{"formula": "zirconium titanium nitride ZrTi3N4", "sg": "Cmmm, No. 65", "case": "+1% uniaxial strain parallel to [100]", "xc": "r2SCAN", "cell parameter a [Å]": 6.215, "b lattice parameter [Å]": 12.24, "lattice parameter c [Å]": 4.339, "density [g/cm3]": 5.851, "mean nearest-neighbour (NN) spacing [Å]": 2.142, "shortest Zr–X distance (X in the first shell) [Å]": 2.170}
{"formula": "Pt4Au3", "sg": "R3m", "xc": "PET-OMat-S (machine-learned potential)", "polycrystalline shear modulus in the Voigt-Reuss-Hill approximation [GPa]": 31.23, "polycrystalline Young's modulus (Hill) [GPa]": 88.80, "elastic constant C11 [GPa]": 256.4, "elastic constant C12 [GPa]": 165.9, "elastic constant C13 [GPa]": 151.8, "elastic constant C33 [GPa]": 248.9}
{"formula": "W2ReO9", "sg": "Cmmm", "xc": "PET-OMat-S (machine-learned potential)", "lowest Γ-point phonon frequency excluding acoustic modes (imaginary reported as negative) [1/cm]": 72.07}
{"formula": "TiVZn6 intermetallic", "sg": "P4/mmm, No. 123", "xc": "r2SCAN", "formation energy [eV per atom]": -0.1}
{"formula": "lead monosulfide", "sg": "Fm-3m, No. 225", "case": "fixed PbSe cell", "observed": "unstrained PbS (cubic, Fm-3m): band gap 0.41 eV (298 K)", "xc": "GW (G₀W₀@PBE)", "calculated bandgap energy [eV]": 1.1}
{"formula": "dicobalt boride", "sg": "I4/mcm, No. 140", "case": "(001)-plane biaxial strain: +1.5%", "observed": "unstrained Co2B (I4/mcm): volume 8.85 Å³/atom (diffraction)", "xc": "PBE", "V/N [Å^3/atom]": 9}
{"formula": "indium gallium selenide InGaSe2", "case": "free-standing 2D crystal", "xc": "MACE-MPA-0 (machine-learned potential)", "lowest Γ-point phonon frequency excluding acoustic modes (imaginary reported as negative) [1/cm]": 48.93}
{"formula": "C14 ScFe2", "case": "NSP calculation", "observed": "ScFe2 (C14 MgZn2 type, P63/mmc): a = 4.953, c = 8.093 Å (polycrystal, X-ray diffraction)", "xc": "PBEsol", "cell parameter a [Å]": 4.736, "lattice parameter c [Å]": 7.951, "density [g/cm3]": 6.738, "mean nearest-neighbour (NN) spacing [Å]": 2.487}
{"formula": "lithium sodium tantalum oxide LiNaTa2O6", "sg": "R3, No. 146", "xc": "r2SCAN", "me* [mₑ]": 0.92}
{"formula": "TiHf2SiO8", "sg": "Pm, No. 6", "xc": "PBEsol", "formation energy [eV per atom]": -3.2}
{"formula": "SnGeO4", "sg": "Cmmm, No. 65", "xc": "r2SCAN", "formation energy [eV per atom]": -1.8}
{"formula": "tin silicide SnSi5", "sg": "Imm2, No. 44", "case": "external pressure of 1.5 GPa", "xc": "BLYP", "V/N [Å^3/atom]": 24}
{"formula": "potassium lanthanum niobium oxide KLaNb2O6", "sg": "P4/mmm, No. 123", "xc": "vdW-DF-cx", "calculated bandgap energy [eV]": 0.0}
{"formula": "magnesium manganese fluoride MgMnF4", "sg": "Cmmm, No. 65", "case": "fixed MgCoF4 cell", "xc": "PBE", "total magnetic moment per atom [μB/atom]": 0.8}
{"formula": "AgZn intermetallic", "sg": "R-3m, No. 166", "xc": "PBE", "remark": "doubtful", "average band velocity magnitude at EF [10⁵ m/s]": 11.84}
{"formula": "gold zinc tin selenide Au2ZnSnSe4", "sg": "I-42m, No. 121", "xc": "PBEsol", "V/N [Å^3/atom]": 26}
{"formula": "GaZr intermetallic", "sg": "P-6m2, No. 187", "case": "fixed HfZr cell", "xc": "PBE+SOC", "DOS near EF (about ±0.2 eV) [states/eV per atom]": 1.243, "average band velocity magnitude at EF [10⁵ m/s]": 3.280}
{"formula": "RbMg2BO3F2", "sg": "R32, No. 155", "xc": "SevenNet-l3i5 (machine-learned potential)", "polycrystalline shear modulus in the Voigt-Reuss-Hill approximation [GPa]": 16.34, "polycrystalline Young's modulus (Hill) [GPa]": 40.60, "elastic constant C11 [GPa]": 92.59, "elastic constant C12 [GPa]": 36.10, "elastic constant C13 [GPa]": 9.15, "elastic constant C33 [GPa]": 19.28}
{"formula": "sodium ruthenium iridium oxide Na4RuIrO6", "sg": "C2, No. 5", "case": "+1.5% uniaxial strain parallel to [100]", "xc": "PBEsol", "V/N [Å^3/atom]": 11}
{"formula": "PbZrO3", "sg": "Pnma", "case": "+2% uniaxial strain along [010]", "xc": "PBEsol", "total energy per atom referenced to zero strain [meV/atom]": 2.921, "uniaxial stress (tension positive) [GPa]": 3.535}
{"formula": "chromous oxide", "sg": "P4_2/mmc, No. 131", "case": "(001)-plane biaxial strain: -0.8%", "xc": "r2SCAN", "strain along the (001) plane normal [%]": 0.592}
{"formula": "ZnGeN2", "sg": "R3m", "case": "at 7.5 GPa", "xc": "PBEsol", "lowest Γ-point phonon frequency excluding acoustic modes (imaginary reported as negative) [1/cm]": 115.0}
{"formula": "cobalt monoantimonide", "sg": "P6_3/mmc, No. 194", "case": "fixed CoAs cell", "xc": "PBEsol", "total magnetic moment per atom [μB/atom]": 0.0}
{"formula": "Bi2SSeTe", "case": "free-standing 2D crystal, both in-plane lattice constants changed by +0.75%", "xc": "PET-OMat-S (machine-learned potential)", "lowest Γ-point phonon frequency excluding acoustic modes (imaginary reported as negative) [1/cm]": 38.81}
{"formula": "NaTaSO2", "sg": "P4/mmm, No. 123", "case": "(110)-plane biaxial strain: +2%", "xc": "r2SCAN", "total energy per atom referenced to zero strain [meV/atom]": 9.323, "mean in-plane stress σ∥ (positive = tensile) [GPa]": 4.927}
{"formula": "BiSb3Te6", "sg": "R3m, No. 160", "case": "(0001)-plane biaxial strain: -1.5%", "xc": "PBE+D3(BJ)", "V/N [Å^3/atom]": 31}
{"formula": "sodium bismuth lead oxide NaBiPb2O6", "sg": "P4mm, No. 99", "xc": "SevenNet-0 (machine-learned potential)", "remark": "without LO-TO splitting", "top zone-centre optical mode [1/cm]": 606}
{"formula": "ZnCdSSe", "sg": "Pm, No. 6", "xc": "GLLB-SC", "hole effective mass mh* harmonically averaged over directions [mₑ]": 0.339}
{"formula": "Sn3Ge3N8", "sg": "P-6, No. 174", "case": "uniaxial ε_[1-100] = +2%, ε⊥ = 0", "xc": "PET-OMAD-S+D3(BJ) (machine-learned potential)", "total energy per atom referenced to zero strain [meV/atom]": 2.264, "uniaxial stress (tension positive) [GPa]": 2.648}
{"formula": "Sr2CuO3", "sg": "Immm", "case": "-2.4% biaxial strain in the (001) plane", "observed": "unstrained Sr2CuO3 (Immm): volume 14.54 Å³/atom (diffraction)", "xc": "PET-OMat-S (machine-learned potential)", "V/N [Å^3/atom]": 14}
{"formula": "HfZrN2", "sg": "P2/m", "xc": "SevenNet-l3i5 (machine-learned potential)", "V/N [Å^3/atom]": 12}
{"formula": "Ca3CoGe5O14", "sg": "P321, No. 150", "xc": "PBE+U", "maximum spin magnetic moment on a single atom [Bohr magnetons]": 2.730}